First-principles data

NaVF3 (R3c), start: HSE06 by spin-polarised G₀W₀@HSE06 → margin from the conduction edge up to the lowest empty d level by G0W0 from HSE06 2.43 eV
Ba2CoTaO6 (I4/mmm) by DFT-r2SCAN → largest atomic moment 2.91 μB, magnetisation 0.00 T, lead of parallel spins over the best other order 0.0 meV per magnetic atom
ErIr2Si (R-3m) by DFT-PBE → volume 16.8 Å³ per atom
orthorhombic LiCu$_{2}$PS$_{4}$ (Pmn2$_{1}$, #31) by DFT-r2SCAN → formation energy -0.61 eV per atom
monoclinic tricalcium uranate (P2$_{1}$/c, #14) by r2SCAN+U → volume 14.1 Å³ per atom [experiment: Ca3UO6 (P21): volume = 14.16 Å³/atom (diffraction)]
hexagonal La$_{3}$Rh$_{10}$Ge$_{5}$ (P$\bar{6}$2m, #189), treated as non-magnetic by DFT-r2SCAN → density 9.51 g/cm³, cohesive energy 5.52 eV/atom, states at Fermi level 0.62 per eV per atom
tetragonal zirconium monobromide (P4/nmm, #129) by DFT-PBE → volume 27.2 Å³ per atom [experiment: ZrBr (R-3m): volume = 24.86 Å³/atom (diffraction)]
orthorhombic Na$_{2}$AuSb (Cmcm, #63) by DFT-PBE → density 5.73 g/cm³, energy above competing phases -68 meV/atom, cohesive energy 2.44 eV/atom
orthorhombic BaSr$_{3}$FeO$_{5}$ (Pmmm, #47) by r2SCAN+rVV10 → formation energy -2.67 eV per atom
triclinic Li$_{3}$AsF$_{6}$ (P$\bar{1}$, #2) by DFT-r2SCAN → formation energy -2.77 eV per atom
rhombohedral KCdBr$_{3}$ (R$\bar{3}$, #148) by G₀W₀@r2SCAN → calculated excess of the least direct gap over the band gap by G0W0, before the exciton 0.06 eV
PbI2 (Fd-3m) by DFT-PBE → density 5.26 g/cm³, energy above competing phases -674 meV/atom, cohesive energy 2.53 eV/atom [experiment: PbI2 (P-3m1): cohesive energy = 2.02 eV per atom (heats of formation); PbI2 (hexagonal (brucite type), P-3m1): density = 6.16 g/cm³]